Calculated properties

With r²SCAN, we obtain for trigonal CV$_{2}$ (space group P$\bar{3}$m1, trigonal) a cell length a of 2.880 Å, a c-axis lattice parameter of 4.504 Å, a calculated density of 5.847 g/cc and an average nearest-neighbor distance of 2.021 Å. In the lab, it shows a = 2.9, c = 4.587 Å (Mo2C type) and a density of 5.75 g/cm³ (Mo2C type, x-ray).
With HSE, we obtain for chalcopyrite CdSiAs$_{2}$ (-2% uniaxial strain along [001]) a cell length a of 5.956 Å, a c-axis lattice parameter of 10.73 Å, a calculated density of 5.067 g/cc, an average nearest-neighbor distance of 2.431 Å, a min. As–1NN distance of 2.357 Å and a d$_{max}$ from As to its first coordination shell of 2.652 Å. Measurements on unstrained CdSiAs2 (chalcopyrite, I-42d) find a = 5.884, c = 10.882 Å (298 K) and a density of 5.12 g/cm³ (from lattice constants).
Calculations on V3Mo2 (space group R-3m) with r²SCAN yield a cell length a of 4.246 Å, a c-axis lattice parameter of 13.62 Å, a calculated density of 8.078 g/cc, an average nearest-neighbor distance of 2.599 Å, a min. V–1NN distance of 2.593 Å and a d$_{max}$ from V to its first coordination shell of 3.056 Å.
Calculations on tetragonal Al$_{2}$BiLuO$_{6}$ (space group P4/mmm, tetragonal) with r²SCAN yield a cell length a of 5.246 Å, a c-axis lattice parameter of 3.702 Å, a calculated density of 8.701 g/cc and an average nearest-neighbor distance of 2.004 Å.
Calculations on cinnabar (HgS) (+0.75% biaxial strain in the (11-20) plane) with HSE06+D3 (remark: doubtful: two programs disagree under rev-vdW-DF2) yield a cell length a of 4.300 Å. Experimentally, unstrained HgS (cinnabar, P3121) has a = 4.142, c = 9.49 Å.
With r²SCAN, we obtain for Sr4Ir4Ga2SiGe (space group I4mm) a cell length a of 6.048 Å, a c-axis lattice parameter of 15.31 Å, a calculated density of 8.064 g/cc, an average nearest-neighbor distance of 2.694 Å, a min. Si–1NN distance of 2.391 Å and a d$_{max}$ from Si to its first coordination shell of 2.391 Å.
With r²SCAN+D3(BJ), we obtain for C16H6F4N2O2 (space group P21/c) (at 6 GPa) a cell length a of 12.56 Å, a b of 4.330 Å, a c-axis lattice parameter of 10.32 Å, a calculated density of 2.227 g/cc, an average nearest-neighbor distance of 1.217 Å and a min. C–1NN distance of 1.076 Å. Measurements on C16H6F4N2O2 (P21/c) find a = 12.708, b = 4.634, c = 11.596 Å (single crystal, 100 K, synchrotron single-crystal X-ray diffraction, on the paper's own axes).
With HSE06+D3, we obtain for triclinic C$_{18}$H$_{12}$Br$_{4}$ (space group P$\bar{1}$, triclinic) a cell length a of 7.323 Å, a b of 7.527 Å, a c-axis lattice parameter of 8.977 Å, a calculated density of 2.037 g/cc, an average nearest-neighbor distance of 1.232 Å and a min. H–1NN distance of 1.080 Å.
With r²SCAN, we obtain for Ba3Sc2Bi4 (space group C2/m) (-0.75% biaxial strain in the (100) plane) a cell length a of 15.85 Å, a b of 4.916 Å, a c-axis lattice parameter of 10.72 Å, a calculated density of 6.272 g/cc, an average nearest-neighbor distance of 3.073 Å and a min. Sc–1NN distance of 2.795 Å.
With r²SCAN, we obtain for tetragonal CuPd$_{3}$Pt$_{2}$ (space group P4/mmm, tetragonal) a cell length a of 2.766 Å, a c-axis lattice parameter of 11.33 Å, a calculated density of 14.81 g/cc, an average nearest-neighbor distance of 2.686 Å, a min. Cu–1NN distance of 2.606 Å and a d$_{max}$ from Cu to its first coordination shell of 2.766 Å.
Calculations on rhombohedral ZnCdSSe (space group R3m, rhombohedral) with HSE yield a cell length a of 4.079 Å, a c-axis lattice parameter of 40.42 Å, a calculated density of 4.941 g/cc and an average nearest-neighbor distance of 2.449 Å.
With r²SCAN+D3(BJ), we obtain for orthorhombic CCl$_{2}$F$_{3}$I (space group Cmce, orthorhombic) a cell length a of 6.885 Å, a b of 8.013 Å, a c-axis lattice parameter of 21.33 Å, a calculated density of 3.012 g/cc and an average nearest-neighbor distance of 1.783 Å.